Calculated properties

LAK run on L12 Ni3Fe (space group Pm-3m) finished: mean density of states in a window of roughly ±0.2 eV centred on E_F = 0.496 states/eV per atom, DOS spin polarization near E_F = -55.53 %, maximum site-projected spin moment = 3.306 μB; vs observed: ordered moment 2.99 μB (Cu3Au type, for Fe, ordered state)
rev-vdW-DF2 run on antimony(III) iodide (SbI3) (space group No. 173) (remark: without LO-TO splitting) finished: highest-frequency Γ mode without LO–TO splitting = 152 cm^-1; vs observed: SbI3 (R-3): highest zone-centre phonon 177 cm⁻¹ (powder, Au mode, dispersed in Nujol, infrared absorption)
DFT (PBEsol) run on WInO3 (space group No. 221), -1.5% uniaxial deformation along [001] finished: frequency of the lowest Γ-point optical mode (negative values denote imaginary frequencies) = 96.71 cm^-1
HSE06@PBE run on WSSe (space group No. 6), -2.4% (001) biaxial strain finished: calculated minimum direct energy gap = 1.504 eV; vs observed: WSSe (alloy, P63/mmc): optical gap 1.77 eV (1 layer, micro-photoluminescence peak)
r2SCAN meta-GGA run on Mo2N (space group I41/amd), -2% biaxial strain in the (001) plane finished: strain along the (001) plane normal = 2.301 %
SCAN run on GaInScN3 (space group No. 156), -0.8% (10-10) biaxial strain finished: calculated bandgap energy = 2.06 eV
optB88-vdW run on Hf2Si4C5 (space group No. 166) (remark: doubtful: it includes the strain energy of another functional's geometry) finished: ΔE_f = -0.24 eV atom⁻¹
DFT (PBE) run on NbScSr4O8 (space group No. 12) finished: average volume per atom = 15.0 Å³ per atom
rev-vdW-DF2 run on ScGe2SbSe5 (space group P3m1), -2.25% biaxial strain in the (0001) plane, other dimensions held (remark: doubtful: the gap is so narrow that the bands may be inverted) finished: m_h* (harmonic average over directions) = 0.587 m0
r2SCAN meta-GGA run on Ge3HfO8 (space group No. 12) finished: mass density = 7.190 g/cm^3, nearest-neighbor distance averaged over all atoms = 1.908 angstrom, lattice parameter along the a axis = 8.971 angstrom, unit cell dimension b = 5.971 angstrom, lattice constant c = 4.523 angstrom, conventional-cell β = 91.06 deg
WC run on CoCO3 (space group R-3c), spins ferromagnetic finished: maximum site-projected spin moment = 2.598 μB
r2SCAN meta-GGA run on glaserite-type V2ScK3O8 finished: maximum site-projected spin moment = 0.000 μB
DFT-LDA run on Sr2TiMnO6 (space group Fm-3m), +5.4% shear strain between [001] and [110] finished: maximum site-projected spin moment = 2.495 μB, energy difference ΔE with respect to the unstrained lattice = 12.45 meV per atom, shear stress = 6.733 GPa
PET-MAD-S 1.6 (machine-learned potential) run on ZrTa3Si2 (space group Pmc21) finished: average volume per atom = 16.7 Å³ per atom
BLYP run on InAl3O6 (space group Cm) (remark: doubtful) finished: m_h* (harmonic average over directions) = 1.532 m0
MACE-MPA-0 (machine-learned potential) run on ScGaAl2N4 (space group Pm) (remark: without LO-TO splitting) finished: highest-frequency Γ mode without LO–TO splitting = 702 cm^-1